formula  symmetry  case  method  remark  result  experimental value
Si2CGe  Cm  -  DFT (r2SCAN)  -  density of states within about 0.4 eV of the Fermi energy 0.162 states/eV per atom  -
Cs₂FBr  No. 225  -  DFT (PBE)  doubtful: it includes the strain energy of another functional's geometry  heat of formation -2.08 eV per atom  -
Cd₂SSe  -  freestanding sheet  DFT (r2SCAN)  doubtful  ionization potential (IP) 5.04 eV  -
Ge  No. 221  P = 10 GPa  WC+SOC  -  density of states within about 0.2 eV of the Fermi energy 0.440 states/eV per atom; Fermi-surface average of v_F 14.63 10⁵ m/s  -
Pb₂ZrTiO₆  No. 123  starting from the P4/mmm structure  DFT (PBE)  -  compression modulus 164 GPa  PbZr0.5Ti0.5O3 (alloy): bulk modulus = 76 GPa (ceramic, sample possibly porous)
YScGaN₃  No. 156  -  DFT (PBE)  -  lattice parameter a 3.268 Å; unit cell dimension c 7.777 Å; density 5.670 g/cm3; average distance from each atom to its closest neighbor 2.265 Å  -
PtSb₂  No. 164  -  PBE+D3(BJ)  -  mean atomic volume 22.9 Å³/atom  PtSb2 (Pa-3): volume = 22.28 Å³/atom (diffraction)
PtNiAl₂  No. 31  under biaxial strain of +1% in the (100) plane  DFT (PBE)  -  theoretical energy gap 0.00 eV  -
Mg₂Zn₃S₄Se  No. 160  -  DFT (PBEsol)  -  mean atomic volume 21.2 Å³/atom  -
Al₄P₃As  No. 8  under uniaxial strain of -3.6% in the [010] direction  MACE-MPA-0 (machine-learned potential)  -  mean atomic volume 20.9 Å³/atom  -
ZrWO5  I4mm  -  DFT (PBEsol)  -  mean atomic volume 19.5 Å³/atom  -
hexagonal GaN  -  +5.4% shear deformation between [0001] and [112̄0]  PET-OMAD-S (machine-learned potential)  -  energy difference ΔE with respect to the unstrained lattice 8.977 meV atom⁻¹; shear stress τ 4.638 GPa  -
Pb₂NbTiO₆  No. 99  -  MACE-MPA-0 (machine-learned potential)  -  compression modulus 58 GPa  -
ZrTaNb₂N₄  No. 187  under uniaxial strain of -1.5% in the [0001] direction  r²SCAN+rVV10  -  density of states within about 0.2 eV of the Fermi energy 0.239 states/eV per atom  -
ZrNbSiGe  No. 25  -  DFT (r2SCAN)  -  density 6.777 g/cm3; average distance from each atom to its closest neighbor 2.664 Å; lattice parameter a 3.769 Å; b-axis lattice constant 7.642 Å; unit cell dimension c 4.846 Å; mean distance between the niobium site and the 12 closest atoms 2.919 Å  -
In₃B₅C  No. 38  -  SevenNet-0 (machine-learned potential)  doubtful: it relaxed to a cell whose proportions differ from the given one's by over 8%; without LO-TO splitting  highest-frequency Γ mode without LO–TO splitting 1038 cm^-1  -
Co₂P  No. 225  fixed Ir₂P cell  PET-OMat-S (machine-learned potential)  without LO-TO splitting  highest-frequency Γ mode without LO–TO splitting 227 cm^-1  -
La₂CH₂  No. 119  P = 2 GPa  SevenNet-l3i5+D3(BJ) (machine-learned potential)  -  mean atomic volume 23.9 Å³/atom  -
Pb₂CdBr₆  No. 156  -  rev-vdW-DF2  -  C33 19.50 GPa; C44 6.31 GPa; orientationally averaged effective hole mass (harmonic average) 1.048 mₑ  -
wurtzite SiGe  No. 186  -  DFT (PBE)  -  mean atomic volume 22.1 Å³/atom  -
Li₄In₂GaAs  No. 166  +1.6% strain along [112̄0], no Poisson relaxation  SevenNet-0 (machine-learned potential)  -  energy difference ΔE with respect to the unstrained lattice 0.523 meV atom⁻¹; stress along the uniaxial loading direction (positive for tension) 0.589 GPa  -
Co₅Ni  No. 10  under biaxial strain of +1.5% in the (001) plane  EAM (force field)  -  energy difference ΔE with respect to the unstrained lattice 5.732 meV atom⁻¹; mean in-plane stress σ_∥ (positive = tensile) 5.294 GPa  -
L12 Cu₃Au  No. 221  -  DFT (PBE)  -  density of states within about 0.2 eV of the Fermi energy 0.271 states/eV per atom  -
LiSb  No. 123  -  PET-OMAD-S (machine-learned potential)  -  C44 6.55 GPa; Poisson's ratio (Hill) 0.336; polycrystalline longitudinal sound velocity 3.422 km s⁻¹; transverse elastic wave velocity in the polycrystal 1.702 km s⁻¹; θ_D^el 206.2 K  -